DFT-LDA gives ScAlO3 in R32 a V/N of 9.8 A^3/atom. Experiment gives ScAlO3 (Pnma) a volume of 9.30 Å³/atom (293 K, diffraction).
EAM (force field) predicts that AgCuAl₂ in R3m, #160 (remark: doubtful: it relaxed to a cell whose proportions differ from the given one's by over 8%) has a V/N of 15.7 A^3/atom.
GFN1-xTB (tight binding) gives Ga6P5As in Pmm2 a V/N of 22.7 A^3/atom.
DFT (PBE) predicts that VTiTaC₃ in I4mm, #107 (biaxially strained by +0.8% in the (001) plane) has a V/N of 10.3 A^3/atom.
DFT-LDA gives AsGa2AlN4 in P-4m2 a V/N of 11.8 A^3/atom.
r2SCAN+D3(BJ) gives WAsI in Pm, #6 (biaxially strained by -1.5% in the (001) plane) a V/N of 23.0 A^3/atom.
DFT-LDA predicts that Al₂O₃ in R3m, #160 (+0.8% uniaxial strain parallel to [0001]) has a V/N of 8.9 A^3/atom. When unstrained Al2O3 (R-3c) is measured, the volume is 8.47 Å³/atom (diffraction).
GFN1-xTB (tight binding) predicts that AlB₃N₄ in Imm2, #44 (at 6 GPa) has a V/N of 9.2 A^3/atom.
PET-OMAD-S (machine-learned potential) gives Ti₂MoPtSi₄ in Pm, #6 (biaxially strained by +3% in the (001) plane) a V/N of 14.7 A^3/atom.
r2SCAN meta-GGA predicts that Ta₂O₅ in Pmmn, #59 has a V/N of 13.9 A^3/atom. As measured, Ta2O5 (Pmmm) has a volume of 12.73 Å³/atom (diffraction).
DFT (PBEsol) gives RuCuAl₂ in Cmme, #67 (-1.2% uniaxial strain parallel to [100]) a V/N of 13.0 A^3/atom.
rVV10 predicts that GeSb₂S₄ in R3m, #160 (at 3 GPa) has a V/N of 22.7 A^3/atom.
EAM (force field) predicts that Fe₆Co₅Ni in Cmmm, #65 (biaxially strained by -1% in the (100) plane) has a V/N of 11.3 A^3/atom.
DFT (PBE) gives SmPrCo₁₇ in R3m, #160 a V/N of 12.9 A^3/atom.
PBE+D3(BJ) predicts that InP in R3̄m, #166 has a V/N of 25.7 A^3/atom. As measured, InP (F-43m) has a volume of 25.27 Å³/atom (diffraction).
r2SCAN meta-GGA gives K6MnO4 in P63mc (spins ferromagnetic) a V/N of 18.7 A^3/atom.
DFT (PBEsol) predicts that Fe₂Co₃PtNi₆ in Pm, #6 (biaxially strained by -1% in the (010) plane) has a V/N of 10.9 A^3/atom.
DFT (PBEsol) gives rock-salt NbC in Fm3̄m, #225 (biaxially strained by -2.4% in the (001) plane) a V/N of 10.5 A^3/atom. Experimentally, unstrained NbC (Fm-3m) has a volume of 11.16 Å³/atom (diffraction).
SCAN predicts that Ni in Fm-3m has a V/N of 10.3 A^3/atom. As measured, Ni (Fm-3m) has a volume of 10.94 Å³/atom (293 K, diffraction).
PBE+D3(BJ) predicts that InGaPAs in Pmm2, #25 (biaxially strained by +1% in the (100) plane) has a V/N of 24.9 A^3/atom.
WC predicts that Cs₂LiSbI₆ in Fm3̄m, #225 (at 1.5 GPa) has a V/N of 37.6 A^3/atom.
MACE-MPA-0 (machine-learned potential) predicts that ordered W₀.₂₅Mo₀.₇₅N in P6̄m2, #187 (biaxially strained by -3% in the (0001) plane) has a V/N of 9.5 A^3/atom.
vdW-DF-cx gives MnCo in Pm-3m a V/N of 11.2 A^3/atom.
PET-OMat-S (machine-learned potential) predicts that Pd₂Ni₂SiGe₃ in Pm, #6 (biaxially strained by -3% in the (001) plane) has a V/N of 14.5 A^3/atom.